Compound & Space group & System & Method & Result & expt. \\
\hline
Hf1 K2 Nb1 O6 & #225 & point defect Ba_{K}, 1 of 8 replaced & DFT (r2SCAN) & lattice constant a 8.157 Å; mean distance from the doped site to its 12 nearest neighbours 2.853 Å; change in volume per atom 0.458 % & - \\
hafnium telluride HfTe$_{3}$ & P2$_{1}$/m & - & rVV10 & lattice constant a 6.017 Å; lattice constant b 3.942 Å; lattice constant c 10.27 Å; density 7.715 g/cm³; mean distance to the nearest neighbour 2.948 Å; β of the conventional cell 97.45 ° & a = 5.88, b = 3.9, c = 10.063 Å (monoclinic ZrSe3-type, 295 K, powder XRD, on the paper's own axes) \\
TaTe$_{2}$Br$_{2}$ & C2/m & - & DFT (PBEsol) & lattice constant a 6.638 Å; lattice constant b 12.31 Å; lattice constant c 7.417 Å; density 7.234 g/cm³; mean distance to the nearest neighbour 2.730 Å; β of the conventional cell 115.5 ° & - \\
niobium nickel boride NbNiB$_{2}$ & Pnma & $\mathrm{Al_{Ni}}$ center, x_Al = 12.5% & DFT (r2SCAN) & lattice constant a 6.061 Å; lattice constant b 3.117 Å; lattice constant c 8.177 Å; mean distance from the doped site to its 5 nearest neighbours 2.170 Å; change in volume per atom 1.039 % & - \\
In4NPAs2 & Pmm2 & - & DFT (r2SCAN) & lattice constant a 4.079 Å; lattice constant b 8.232 Å; lattice constant c 5.728 Å & - \\
Ag1 As1 Ba1 Te3 & #11 & point defect La_{Ba}, 1 of 4 replaced & DFT (r2SCAN) & lattice constant a 8.676 Å; lattice constant b 4.564 Å; lattice constant c 9.874 Å; mean distance from the doped site to its 10 nearest neighbours 3.488 Å; change in volume per atom -0.447 % & - \\
niobium nickel arsenide Nb$_{4}$NiAs & P4/mcc & - & DFT (r2SCAN) & lattice constant a 6.226 Å; lattice constant c 5.050 Å & - \\
SiGe & C2/m & - & DFT (PBEsol) & lattice constant a 13.04 Å; lattice constant b 3.933 Å; lattice constant c 6.795 Å; density 3.901 g/cm³; mean distance to the nearest neighbour 2.382 Å; β of the conventional cell 100.1 ° & - \\
intermetallic SrPd$_{4}$In$_{6}$ & I$\bar{4}$2m & $\mathrm{Zn_{Pd}}$ center, substituted fraction x = 1/12 & DFT (r2SCAN) & lattice constant a 7.047 Å; lattice constant c 9.980 Å; mean distance from the doped site to its 8 nearest neighbours 2.799 Å; change in volume per atom 0.042 % & - \\
A15 Ti$_{3}$Pt & - & $\mathrm{Ta_{Ti}}$ center, substituted fraction x = 1/24 & DFT (r2SCAN) & lattice constant a 5.028 Å; mean distance from the doped site to its 14 nearest neighbours 2.930 Å; change in volume per atom 0.326 % & - \\
intermetallic Sc$_{2}$PdGa$_{3}$ & P6$_{3}$/mmc & - & DFT (r2SCAN) & lattice constant a 5.292 Å; lattice constant c 8.396 Å & - \\
Pd$_{2}$P$_{2}$O$_{7}$ & C2/c & $\mathrm{Ga_{Pd}}$ center (site 2 of 2), substituted fraction x = 1/8 & hybrid DFT (HSE06) & lattice constant a 13.07 Å; lattice constant b 5.375 Å; lattice constant c 8.211 Å; mean distance from the doped site to its 4 nearest neighbours 1.922 Å; change in volume per atom -0.280 % & - \\
intermetallic TaCo$_{2}$Al & Fm$\bar{3}$m & $\mathrm{Cd_{Al}}$ center, substituted fraction x = 1/8 & DFT (PBEsol) & lattice constant a 5.906 Å; mean distance from the doped site to its 8 nearest neighbours 2.632 Å; change in volume per atom 0.908 % & - \\
InAl$_{4}$P$_{3}$Sb$_{2}$ & Cm & $\mathrm{Ge_{Sb}}$ center (site 2 of 2), substituted fraction x = 1/6 & DFT (r2SCAN) & lattice constant a 13.54 Å; lattice constant b 4.050 Å; lattice constant c 10.11 Å; mean distance from the doped site to its 4 nearest neighbours 2.503 Å; change in volume per atom -1.517 % & - \\
In$_{8}$P$_{4}$As$_{3}$Sb & Cm & $\mathrm{Hg_{In}}$ center (site 7 of 8), substituted fraction x = 1/16 & DFT (r2SCAN) & lattice constant a 28.27 Å; lattice constant b 4.243 Å; lattice constant c 7.437 Å; mean distance from the doped site to its 4 nearest neighbours 2.631 Å; change in volume per atom -0.371 % & - \\
ScNiSn & P-62m & - & DFT (r2SCAN) & lattice constant a 7.141 Å; lattice constant c 3.580 Å & a = 7.202, c = 3.533 Å \\